DFT results

According to HSE06, cubic Ba2MoO6Ta [Fm-3m, No. 225] has a high-frequency dielectric constant of 5.34, a refractive index of 2.31, a birefringence δ of 0.000, an electronic zero-frequency reflectivity R(0) of 0.157 and an electronic polarizability αe of 19.7 Å³ per formula unit. At the PBEsol+U level, melilite-type Eu2MnO7Si2 shows a high-frequency dielectric constant of 3.25, an ionic dielectric constant of 7.10, a refractive index of 1.80, a birefringence δ of 0.010, an electronic zero-frequency reflectivity R(0) of 0.082 and an electronic polarizability αe of 17.4 Å³ per formula unit. According to HSE06, monoclinic BCsO11P2Zn4 [P2_1/m, No. 11] has a high-frequency dielectric constant of 2.51, a refractive index of 1.58, a birefringence δ of 0.044, an electronic zero-frequency reflectivity R(0) of 0.051 and an electronic polarizability αe of 22.3 Å³ per formula unit. At the HSE06 level, rhombohedral InS2Tl [R-3m, No. 166] shows a high-frequency dielectric constant of 8.33, a refractive index of 2.89, a birefringence δ of 0.341, an electronic zero-frequency reflectivity R(0) of 0.235 and an electronic polarizability αe of 16.4 Å³ per formula unit. In experiments on InS2Tl (C2/c), the electronic permittivity is 6.55 (in the basal plane, 300 K, Wemple-DiDomenico fit to the visible and near-infrared index) and the refractive index is 2.58 (at 1100 nm, in the basal plane, 300 K, reflection and transmission). According to r2SCAN, 33R-SiC [R3m] has a high-frequency dielectric constant of 6.61, an ionic dielectric constant of 3.32, a refractive index of 2.57, a birefringence δ of 0.041, an electronic zero-frequency reflectivity R(0) of 0.194 and an electronic polarizability αe of 3.21 Å³ per formula unit. When SiC (6-layer polytype, P63mc) is measured, the size of the birefringence is 0.043 (at 589 nm, Thibault's sodium-light value). When SiC (phase not stated) is measured, the electronic permittivity is 6.7 (table mostly at 300 K). When SiC (wurtzite, P63mc) is measured, the refractive index is 2.654. At the HSE06 level, triclinic FeO6S2 [P-1, No. 2] shows a high-frequency dielectric constant of 2.59, a refractive index of 1.61, a birefringence δ of 0.107, an electronic zero-frequency reflectivity R(0) of 0.054 and an electronic polarizability αe of 10.7 Å³ per formula unit. At the HSE06 level, NaTeF5 [Pnma] shows a high-frequency dielectric constant of 2.10, a refractive index of 1.45, a birefringence δ of 0.064, an electronic zero-frequency reflectivity R(0) of 0.034 and an electronic polarizability αe of 6.84 Å³ per formula unit. At the HSE06 level, YRhTe [F-43m] shows a high-frequency dielectric constant of 13.1, a refractive index of 3.62, a birefringence δ of 0.000, an electronic zero-frequency reflectivity R(0) of 0.321 and an electronic polarizability αe of 13.1 Å³ per formula unit. At the r2SCAN level, HfZrO4 [P21/c] shows a high-frequency dielectric constant of 4.52, an ionic dielectric constant of 25.8, a refractive index of 2.13, a birefringence δ of 0.127, an electronic zero-frequency reflectivity R(0) of 0.130 and an electronic polarizability αe of 9.83 Å³ per formula unit. According to r2SCAN, cubic Au3Sb4Y3 [I-43d, No. 220] has a high-frequency dielectric constant of 22.6, an ionic dielectric constant of 8.18, a refractive index of 4.76, a birefringence δ of 0.000, an electronic zero-frequency reflectivity R(0) of 0.426 and an electronic polarizability αe of 51.0 Å³ per formula unit. At the r²SCAN and r²SCAN+rVV10 level, orthorhombic IIn [Cmcm, No. 63] shows a high-frequency dielectric constant of 9.10, an ionic dielectric constant of 35.4, a refractive index of 3.02, a birefringence δ of 0.272, an electronic zero-frequency reflectivity R(0) of 0.252 and an electronic polarizability αe of 12.5 Å³ per formula unit. Measurements on it find an electronic permittivity of 7.7. At the HSE06 level, tetragonal AsCaRb [P4/nmm, No. 129] shows a high-frequency dielectric constant of 5.17, a refractive index of 2.27, a birefringence δ of 0.122, an electronic zero-frequency reflectivity R(0) of 0.151 and an electronic polarizability αe of 14.3 Å³ per formula unit.